LaScO3 (lanthanum scandium oxide) [R-3c, rhombohedral] was studied in LAK, where its mean atomic volume equals 13.7 Å3/atom. When LaScO3 (Pnma) is measured, the volume is 13.31 Å³/atom (diffraction). Within DFT-PBE, trigonal Te [P3221] is found to have a mean atomic volume of 34.6 Å3/atom. Experimentally, it has a volume of 33.99 Å³/atom (diffraction). AsP [R3m, rhombohedral] was studied in MACE-MPA-0+D3(BJ) (machine-learned potential) (remark: doubtful: it relaxed to a cell whose proportions differ from the given one's by over 8%), where its mean atomic volume equals 18.9 Å3/atom. LaYAl2O6 [P4/mmm] was studied in SevenNet-0 (machine-learned potential), where its mean atomic volume equals 10.7 Å3/atom. ZrTiN2 (zirconium titanium nitride) [P-6m2, hexagonal] was studied in PET-MAD-S 1.6 (machine-learned potential), where its mean atomic volume equals 10.8 Å3/atom. Within PET-OMat-S+D3(BJ) (machine-learned potential), InGaSeS [P3m1, trigonal] is found to have a mean atomic volume of 25.4 Å3/atom. InAl3P4 [I-42m] was studied in PBE+D3(BJ), where its mean atomic volume equals 21.4 Å3/atom. Within DFT-PBEsol, wulfenite (PbMoO4) is found to have a mean atomic volume of 14.7 Å3/atom. As measured, PbMoO4 (I41/a) has a volume of 14.90 Å³/atom (diffraction). Ag2S (silver sulfide) [P4_32_12, tetragonal] was studied in DFT-r2SCAN, where its mean atomic volume equals 20.1 Å3/atom. In experiments on Ag2S (P21/c), the volume is 17.97 Å³/atom (diffraction). Within DFT-PBE, LiNO2 [Imm2, orthorhombic] is found to have a mean atomic volume of 10.7 Å3/atom. CeNi2GaAs (cerium nickel gallium arsenide) [Fmm2, orthorhombic] was studied in DFT-PBEsol, where its mean atomic volume equals 16.0 Å3/atom. wurtzite GaAs [P63mc] was studied in bond-order (force field), where its mean atomic volume equals 22.7 Å3/atom. Measurements on GaAs (F-43m) find a volume of 22.59 Å³/atom (diffraction). Within SevenNet-l3i5+D3(BJ) (machine-learned potential), In3Ga3S2Se4 [Cm, monoclinic] is found to have a mean atomic volume of 26.0 Å3/atom. PtPdSi (platinum palladium silicide) [I-4m2, tetragonal] was studied in PET-OMAD-S (machine-learned potential) (remark: doubtful), where its mean atomic volume equals 15.1 Å3/atom. Pt2GeSi [Pmc2_1, orthorhombic] was studied in PET-OMat-S (machine-learned potential), where its mean atomic volume equals 16.1 Å3/atom. Within DFT-PBEsol, AlV3 intermetallic [Fm-3m, cubic] is found to have a mean atomic volume of 13.4 Å3/atom.